Simulation summary

hexagonal BiZnFe11O19 (bismuth zinc iron oxide) (#186)
functional: r²SCAN+U
largest local moment: 3.97 μ_B
net magnetization: 0.83 T
magnetic energy difference ΔE = E_other − E_FM (lowest-energy other order): -177 meV per magnetic atom

MnIr2O5 (C2/m)
functional: r²SCAN+U
remark: the magnetic order is undecided
largest local moment: 4.22 μ_B
net magnetization: 0.11 T
magnitude of the spin polarization at the Fermi level: 4 %
magnetic energy difference ΔE = E_other − E_FM (lowest-energy other order): -59 meV per magnetic atom

Hf2VN4 (P63/mmc)
functional: r²SCAN
remark: the magnetic order is undecided
largest local moment: 0.79 μ_B
net magnetization: 0.13 T
magnetic energy difference ΔE = E_other − E_FM (lowest-energy other order): 0.0 meV per magnetic atom

monoclinic SrLa2NiTe5 (strontium lanthanum nickel telluride) (#8)
functional: r²SCAN
largest local moment: 1.12 μ_B
net magnetization: 0.00 T
magnetic energy difference ΔE = E_other − E_FM (lowest-energy other order): -59 meV per magnetic atom

orthorhombic ZrCoNi2P (zirconium cobalt nickel phosphide) (#25)
functional: r²SCAN+rVV10
remark: the magnetic order is undecided
largest local moment: 2.01 μ_B
net magnetization: 0.43 T
magnitude of the spin polarization at the Fermi level: 36 %

monoclinic BaCu4O5 (barium copper oxide) (#12)
functional: r²SCAN
largest local moment: 0.57 μ_B
net magnetization: 0.00 T
magnitude of the spin polarization at the Fermi level: 0.00 %
magnetic energy difference ΔE = E_other − E_FM (lowest-energy other order): -38 meV per magnetic atom

hexagonal V2CoGeSb (#187)
functional: r²SCAN
largest local moment: 1.82 μ_B
net magnetization: 0.00 T
magnitude of the spin polarization at the Fermi level: 0.00 %

monoclinic Bi2IrO5 (bismuth iridium oxide) (#7)
functional: r²SCAN+rVV10
largest local moment: 0.43 μ_B
net magnetization: 0.00 T
magnetic energy difference ΔE = E_other − E_FM (lowest-energy other order): -2 meV per magnetic atom

Sr2MoOS3 (P1)
functional: r²SCAN
remark: the magnetic order is undecided
largest local moment: 0.38 μ_B
net magnetization: 0.01 T
magnitude of the spin polarization at the Fermi level: 53 %
magnetic energy difference ΔE = E_other − E_FM (lowest-energy other order): 0.0 meV per magnetic atom

MoTcBr7 (P-1)
functional: r²SCAN+rVV10
largest local moment: 1.71 μ_B
net magnetization: 0.00 T

monoclinic Li2MoTe3 (lithium molybdenum telluride) (#8)
functional: r²SCAN
remark: the magnetic order is undecided
largest local moment: 1.28 μ_B
net magnetization: 0.02 T
magnitude of the spin polarization at the Fermi level: 31 %
magnetic energy difference ΔE = E_other − E_FM (lowest-energy other order): -47 meV per magnetic atom

tetragonal Mn-Ir compound MnIr3 (#139)
functional: r²SCAN
largest local moment: 3.51 μ_B
net magnetization: 0.00 T
magnitude of the spin polarization at the Fermi level: 0.00 %
magnetic energy difference ΔE = E_other − E_FM (lowest-energy other order): -167.4 meV per magnetic atom

tetragonal CoWBO6 (#126)
functional: r²SCAN+U
largest local moment: 2.98 μ_B
net magnetization: 0.00 T
magnetic energy difference ΔE = E_other − E_FM (lowest-energy other order): -79 meV per magnetic atom

monoclinic LaMnAlO4 (lanthanum manganese aluminum oxide) (#14)
functional: r²SCAN+U
largest local moment: 4.06 μ_B
net magnetization: 0.00 T
magnetic energy difference ΔE = E_other − E_FM (lowest-energy other order): -12 meV per magnetic atom

tetragonal Ti-Mn compound Ti2Mn (#139)
functional: r²SCAN
largest local moment: 0.62 μ_B
net magnetization: 0.30 T
magnitude of the spin polarization at the Fermi level: 57 %
magnetic energy difference ΔE = E_other − E_FM (lowest-energy other order): -27 meV per magnetic atom

Cu2NiO3 (C2/m)
functional: r²SCAN+U
largest local moment: 1.64 μ_B
net magnetization: 0.00 T
magnetic energy difference ΔE = E_other − E_FM (lowest-energy other order): -106 meV per magnetic atom

hexagonal CoTe (cobalt telluride) (#194)
functional: r²SCAN+rVV10
largest local moment: 1.49 μ_B
net magnetization: 0.00 T
magnitude of the spin polarization at the Fermi level: 0.00 %
magnetic energy difference ΔE = E_other − E_FM (lowest-energy other order): -14.6 meV per magnetic atom

orthorhombic V-W-Cr compound VWCr2 (#67)
functional: r²SCAN
largest local moment: 2.69 μ_B
net magnetization: 0.00 T
magnitude of the spin polarization at the Fermi level: 0.00 %

Ti3Si (Cmcm)
functional: r²SCAN
largest local moment: 0.64 μ_B
net magnetization: 0.00 T
magnitude of the spin polarization at the Fermi level: 0.00 %
magnetic energy difference ΔE = E_other − E_FM (lowest-energy other order): -20.8 meV per magnetic atom

double perovskite Sr2YbRuO6
functional: r²SCAN
largest local moment: 1.57 μ_B
net magnetization: 0.00 T
magnetic energy difference ΔE = E_other − E_FM (lowest-energy other order): -29 meV per magnetic atom
experiment: ordered moment = 2.1 μB (for Ru, at 2 K, by neutron diffraction, on a powder)

tetragonal Mn-Cu compound Mn3Cu2 (#139)
functional: r²SCAN
largest local moment: 3.84 μ_B
net magnetization: 0.00 T
magnitude of the spin polarization at the Fermi level: 0.00 %
magnetic energy difference ΔE = E_other − E_FM (lowest-energy other order): -210 meV per magnetic atom

triclinic MnVSe3F (#1)
functional: r²SCAN+rVV10
remark: the magnetic order is undecided
largest local moment: 3.98 μ_B
net magnetization: 0.42 T
magnitude of the spin polarization at the Fermi level: 78 %

orthorhombic Sr10Ni5O19 (strontium nickel oxide) (#71)
functional: r²SCAN
remark: the magnetic order is undecided
largest local moment: 0.75 μ_B
net magnetization: 0.07 T
magnitude of the spin polarization at the Fermi level: 72 %
magnetic energy difference ΔE = E_other − E_FM (lowest-energy other order): 0.0 meV per magnetic atom

tetragonal Zr-Au-Al compound ZrAu2Al2 (#139)
functional: r²SCAN
largest local moment: 0.56 μ_B
net magnetization: 0.11 T
magnitude of the spin polarization at the Fermi level: 15 %
magnetic energy difference ΔE = E_other − E_FM (lowest-energy other order): 6 meV per magnetic atom

hexagonal La-Ga compound La7Ga3 (#186)
functional: r²SCAN
largest local moment: 0.28 μ_B
net magnetization: 0.00 T
magnitude of the spin polarization at the Fermi level: 0.00 %
magnetic energy difference ΔE = E_other − E_FM (lowest-energy other order): -19.5 meV per magnetic atom

monoclinic Mg4V4Cr5Cu4Zn3Sn4 (#12)
functional: r²SCAN
largest local moment: 3.39 μ_B
net magnetization: 0.00 T
magnitude of the spin polarization at the Fermi level: 0.00 %

K2NaFe3O6 (Cmc21)
functional: r²SCAN+U
largest local moment: 3.69 μ_B
net magnetization: 0.00 T
magnetic energy difference ΔE = E_other − E_FM (lowest-energy other order): -256 meV per magnetic atom

monoclinic NiZrSe5 (nickel zirconium selenide) (#12)
functional: r²SCAN+rVV10
remark: the magnetic order is undecided
largest local moment: 0.21 μ_B
net magnetization: 0.01 T
magnitude of the spin polarization at the Fermi level: 35 %
magnetic energy difference ΔE = E_other − E_FM (lowest-energy other order): 0.0 meV per magnetic atom

Mn2FeB6 (P63/mmc)
functional: r²SCAN
remark: the magnetic order is undecided
largest local moment: 0.50 μ_B
net magnetization: 0.00 T
magnitude of the spin polarization at the Fermi level: 0.00 %
magnetic energy difference ΔE = E_other − E_FM (lowest-energy other order): -3 meV per magnetic atom

tetragonal CoAl2Se4 (cobalt aluminum selenide) (#121)
functional: r²SCAN+rVV10
largest local moment: 2.36 μ_B
net magnetization: 0.00 T
magnetic energy difference ΔE = E_other − E_FM (lowest-energy other order): -13 meV per magnetic atom

hexagonal Li4FeRh5O11 (lithium iron rhodium oxide) (#194)
functional: r²SCAN+U
remark: the magnetic order is undecided
largest local moment: 3.59 μ_B
net magnetization: 0.00 T

monoclinic CrCoSi2 (chromium cobalt silicide) (#4)
functional: r²SCAN
largest local moment: 0.75 μ_B
net magnetization: 0.21 T
magnitude of the spin polarization at the Fermi level: 38 %
magnetic energy difference ΔE = E_other − E_FM (lowest-energy other order): 11 meV per magnetic atom